Calculated properties

[r2SCAN meta-GGA] YbOsB4 (Cmmm): G = 196 GPa, Young's modulus = 460 GPa
[GGA-PBE] cubic perovskite EuHfO₃: net magnetization = 1.40 μB/atom
[r2SCAN meta-GGA] Na₃Ni₂(SO₄)₂F₃ (Fmm2): V/N = 12.0 Å³/atom
[r2SCAN meta-GGA] EuB2O3F2 (P31m): ΔEf = -3.12 eV/atom
[GGA-PBE] CsI (Cmcm): V/N = 55.2 Å³/atom; vs lab value: CsI (Pm-3m): volume 47.62 Å³/atom (diffraction)
[r2SCAN meta-GGA] Ca₂ReTcO₆ (P1̄): ΔEf = -2.38 eV/atom
[DD-RSH-CAM with spin-orbit coupling] KBaAs (P4/nmm): theoretical energy band gap = 1.21 eV
[r2SCAN meta-GGA] HgTe (P1̄): net magnetization = 0.00 μB/atom
[r2SCAN+rVV10] Cs₂LiAcBr₆ (Fm3̄m): ΔEf = -2.11 eV/atom
[r2SCAN meta-GGA] YH (Fm3̄m): density = 4.33 g/cm^3, cohesion energy = 3.80 eV/atom, total density of states (TDOS) at EF = 0.431 per eV per atom
[r2SCAN meta-GGA] CuAlSi₂N₄ (Pc): density = 4.26 g/cm^3, E_hull (compound itself excluded from the hull) = 85 meV/atom, cohesion energy = 5.57 eV/atom
[r2SCAN meta-GGA] KP₄N₇ (Pnma), gap: HSE06, wavelength: 589, thickness: 500: theoretical Kane energy at the minimum direct band gap = 0.00 eV